Computed values

rVV10 gives 4Ha-tantalum diselenide (ε<sub>biax</sub> = -2% in the (0001) plane) a mean density of states in a window of roughly ±0.4 eV centred on E<sub>F</sub> of 0.670 states/eV per atom, a strain energy per atom of 11.32 meV per atom and a mean in-plane stress σ<sub>∥</sub> (positive = tensile) of -4.114 GPa.
GGA-PBEsol predicts that Sr<sub>3</sub>CuAg<sub>2</sub>As<sub>3</sub> in R32 has a mean density of states in a window of roughly ±0.4 eV centred on E<sub>F</sub> of 0.219 states/eV per atom, a modulus of rigidity (Hill average) of 34.02 GPa, a Hill Young's modulus E<sub>H</sub> of 85.63 GPa, a largest normal-mode wavenumber at the simulation cell's Brillouin-zone center of 224.9 cm⁻¹, a mixing energy relative to SrCuAs and SrAgAs in the P-6m2 structure of -1.181 meV per atom and a ν<sub>VRH</sub> of 0.259.
GGA-PBEsol gives Na<sub>2</sub>MgPbSe<sub>4</sub> in I-4 (external pressure of 1 GPa) (remark: doubtful: it relaxed to a cell whose proportions differ from the given one's by over 8%) a minimum optical phonon frequency ω<sub>min</sub> at the Γ point (imaginary modes negative) of 48.25 cm⁻¹.
GGA-PBEsol predicts that Ba<sub>2</sub>SbZnN in P4/mmm has a volume of 27 Å³ per atom.
LDA gives Co<sub>2</sub>NiAl<sub>3</sub> in P4/mmm a mean density of states in a window of roughly ±0.2 eV centred on E<sub>F</sub> of 0.593 states/eV per atom.
HSE predicts that gahnite (zinc aluminate) (uniaxial strain ∥ [111]: -1.5%) has a theoretical smallest direct gap of 5.957 eV.
PBEsol+D3(BJ) gives CuAuSn in R-3m (remark: doubtful: it includes the strain energy of another functional's geometry) a formation enthalpy of 0.0 eV atom⁻¹.
r2SCANh+SOC predicts that NaSrZnBi in Imm2 has a volume of 30 Å³ per atom.
HSEsol predicts that NbVN2 in Pmm2 (2 + 2 superlattice) has a theoretical band gap of 0.0 eV.
r2SCAN+SOC gives Ta<sub>3</sub>IrGa<sub>5</sub> in P-62m a formation enthalpy of -0.2 eV atom⁻¹.
PET-MAD-S 1.6 (machine-learned potential) gives InGa<sub>2</sub>NPAs in P1 a bulk modulus of 87 GPa.
rVV10 gives HfNb<sub>3</sub>S<sub>6</sub>Te<sub>2</sub> in P3m1 a volume of 23 Å³ per atom.
HSE gives tetragonal copper nitroprusside (FeCuC<sub>5</sub>N<sub>6</sub>O) (ε<sub>biax</sub> = +2.4% in the (001) plane) a magnetization M of 0.1 μ_B/atom.
PET-MAD-S 1.6 (machine-learned potential) predicts that VRu2Zn in P4/mmm (-1% uniaxial strain along [110]) has a strain energy per atom of 1.137 meV per atom and a longitudinal stress in uniaxial tension (+) or compression (−) of -2.611 GPa.
rVV10 predicts that WRuN in P2/m (remark: doubtful: it includes the strain energy of another functional's geometry) has a formation enthalpy of 0.0 eV atom⁻¹.
PET-MAD-S 1.6 (machine-learned potential) gives vanadium phosphide (VP) in Pnma a volume of 13 Å³ per atom. In experiments on VP (P63/mmc), the volume is 13.62 Å³/atom (diffraction).
HSE12s gives ordered ScZrSi<sub>1.5</sub>Ge<sub>0.5</sub>As<sub>2</sub> in Fmm2 a volume of 18 Å³ per atom.
B3LYP gives Ga<sub>3</sub>AlNAs<sub>3</sub> in Pm (ε<sub>biax</sub> = +0.5% in the (001) plane) a strain energy per atom of 0.737 meV per atom and a mean in-plane stress σ<sub>∥</sub> (positive = tensile) of 0.955 GPa.
r2SCAN+D3(BJ)+SOC predicts that AuAlSiSe<sub>4</sub> in I-4 has an electron effective mass m* of 0.20 m₀.
MACE-MPA-0 (machine-learned potential) predicts that Ba2AuP in Fm-3m (+1.5% biaxial strain in the (111) plane) has a strain energy per atom of 2.081 meV per atom and a mean in-plane stress σ<sub>∥</sub> (positive = tensile) of 0.688 GPa.
HSE gives Lu<sub>2</sub>ScInGaN<sub>5</sub> in Imm2 a theoretical band gap of 2.2 eV.
r2SCAN+rVV10 predicts that CaAu<sub>2</sub>F<sub>8</sub> in C2/m has a ρ of 5.837 g/cm3, an average nearest-neighbor distance of 1.957 Å, an a of 9.596 Å, a length of lattice vector b of 6.643 Å, a lattice constant c of 5.335 Å and a conventional unit-cell parameter β of 101.4 degrees.
GGA-PBEsol gives V<sub>2</sub>B<sub>3</sub> in Cmcm (ε<sub>biax</sub> = +1% in the (001) plane) a mean density of states in a window of roughly ±0.2 eV centred on E<sub>F</sub> of 0.395 states/eV per atom, a strain energy per atom of 3.475 meV per atom and a mean in-plane stress σ<sub>∥</sub> (positive = tensile) of 6.649 GPa.
LDA predicts that Ba<sub>2</sub>SeH<sub>2</sub> in P-3m1 has a bulk modulus of 37 GPa.